Calculations on BiYS<sub>3</sub> in C2 (no spin) with r2SCAN+rVV10 yield a calculated minimum direct band gap of 1.15 eV.
Calculations on SnMgSiO<sub>5</sub> in Pnnm with r2SCAN+rVV10 yield a calculated minimum direct band gap of 2.78 eV.
Calculations on TlGaSe2 in I4/mcm with HSE06 yield a calculated minimum direct band gap of 0.93 eV and a calculated SOC-corrected band gap of 0.73 eV. When TlGaSe2 (C2/c) is measured, the band gap is 1.93 eV.
With r2SCAN+rVV10, we obtain for TiTeF<sub>8</sub> in P2<sub>1</sub>/c a calculated minimum direct band gap of 4.35 eV.
Calculations on Sc2ZrO5 in P31m with r²SCAN yield a calculated minimum direct band gap of 4.46 eV.
With HSE06, we obtain for VNb<sub>2</sub>S<sub>4</sub> in Pbcn a calculated minimum direct band gap of 0.43 eV.
Calculations on RuScSr<sub>2</sub>O<sub>6</sub> in P2<sub>1</sub>/c with HSE06 yield a calculated minimum direct band gap of 2.05 eV.
Calculations on double perovskite InSr<sub>2</sub>SbO<sub>6</sub> with r²SCAN yield a calculated minimum direct band gap of 2.70 eV. Experiment gives InSr2SbO6 (P21/c) a band gap of 4.2 eV (powder, diffuse reflectance).
Calculations on CuKTe in P6<sub>3</sub>/mmc with HSE06 yield a calculated minimum direct band gap of 1.65 eV.
With r²SCAN, we obtain for TaLi<sub>2</sub>O<sub>3</sub> in Ama2 a calculated minimum direct band gap of 1.36 eV.
Calculations on OsMgH<sub>8</sub> in I-4 with r²SCAN yield a calculated minimum direct band gap of 3.84 eV.
With HSE06, we obtain for Cs<sub>4</sub>K<sub>4</sub>CrO<sub>5</sub>N<sub>9</sub>F in P1 a calculated minimum direct band gap of 1.55 eV and a calculated SOC-corrected band gap of 1.55 eV.
Calculations on Rb2Pt3TiI6Cl6 in P-1 with HSE06 yield a calculated minimum direct band gap of 1.58 eV and a calculated SOC-corrected band gap of 1.46 eV.
Calculations on Sn<sub>3</sub>Co<sub>2</sub>Te<sub>3</sub> in R-3 with r²SCAN yield a calculated minimum direct band gap of 0.74 eV.
Calculations on SnK<sub>3</sub>OF<sub>5</sub> in P2<sub>1</sub> with HSE06 yield a calculated minimum direct band gap of 4.85 eV and a calculated SOC-corrected band gap of 4.85 eV.
With HSE06, we obtain for RbK₃(SeS)(CO₃) in P3m1 a calculated minimum direct band gap of 3.02 eV and a calculated SOC-corrected band gap of 2.94 eV.